DFT results

trigonal magnesium antimonide; DFT-r2SCAN; elastic shear modulus: 19 GPa; Young's modulus: 51 GPa [observed: shear modulus 15.7 GPa (resonant ultrasound spectroscopy), Young's modulus 41 GPa (approximate value)]
KMgFeTe3 in Cmcm; DFT-r2SCAN; formation energy: -0.73 eV atom⁻¹
La4BiO4I in Pmmn; r2SCAN+rVV10; magnetic moment per atom: 0.00 μB/atom
CsCu2I3 in Cmcm, No. 63; HSE06 under pressure (with r2SCAN's cells and pressures); HSE06 bandgap deformation potential dE_g/dlnV: -0.56 eV; dE_g/d ln V of the lowest direct gap (HSE06): -0.56 eV
WReNi2 in Pmmn; DFT-r2SCAN; mass per unit volume: 15.85 g cm⁻³; cohesion energy: 6.21 eV atom⁻¹; DOS at the Fermi level: 0.81 per eV per atom
DyOI in P4/nmm, No. 129; DFT-PBE; formation energy: -2.73 eV atom⁻¹
Ni4BeBH2 in I422; DFT-r2SCAN; magnetic moment per atom: 0.00 μB/atom
Ag2Hg3I8 in P-42m; DFT-HSE06; calculated minimum direct band gap: 2.29 eV
Pd15P2 in R-3; DFT-r2SCAN; energy released upon reaction with solid S: 1.08 eV atom⁻¹
Eu6Sn2NCl in Fm-3m, No. 225; DFT-r2SCAN; magnetic moment per atom: 4.20 μB/atom
CaLa2ZrO6 in P21/c; DFT-r2SCAN; magnetic moment per atom: 0.00 μB/atom
ScSI in P3m1, No. 156; DFT-PBE; calculated difference between the minimum direct gap and the fundamental band gap of the freestanding monolayer: 0.10 eV; monolayer ionization potential: 6.16 eV; ΔE_vac across an isolated layer: 0.87 eV; calculated band gap increase from bulk to freestanding monolayer: 0.09 eV; net sheet magnetisation of a free-standing layer: 0 μB per nm²
ordered Ba0.5Sr0.5At2 in Pm, No. 6; DFT-r2SCAN; formation energy: -1.74 eV atom⁻¹
RuReO4 in C2/m, No. 12; DFT-r2SCAN; maximum local magnetic moment: 0.50 Bohr magnetons; magnetization: 0.00 T; absolute value of the spin polarization at E_F: 0.0 %; FM stabilisation energy against the most favourable competing order: -7.2 meV per magnetic atom
orthorhombic CaHfO3 in Pnma, gap: HSE06, wavelength: 589, thickness: 500; an independent-particle absorption spectrum (r2SCAN+rVV10, shifted to HSE06's gap); calculated absorption onset offset E_onset − E_g: 0.14 eV; variation of the optical absorption onset with polarisation: 0.13 eV; α(589 nm): 0.00 per μm; maximum theoretical power conversion efficiency (PCE) of a solar absorber layer 500 nm thick: 0.0 %; real refractive index (589 nm): 1.99; double refraction for 589 nm light: 0.017
FeF3 in P6/mmm; r2SCAN+U; energy gain of noncollinear order over the lowest collinear state: 8.3 meV per magnetic atom; energy gain of noncollinear order at fixed geometry: 8.8 meV per magnetic atom; energy lowering from the most stable planar or collinear to a non-coplanar spin structure: 0.0 meV per magnetic atom; stabilization energy of the most stable spin configuration found, collinear or not, relative to the trial's own configuration: 8.3 meV per magnetic atom; angle between moments on the nearest non-collinearly aligned neighbours: 120 degrees; net magnetisation per magnetic atom with non-collinear spins allowed: 0.00 Bohr magnetons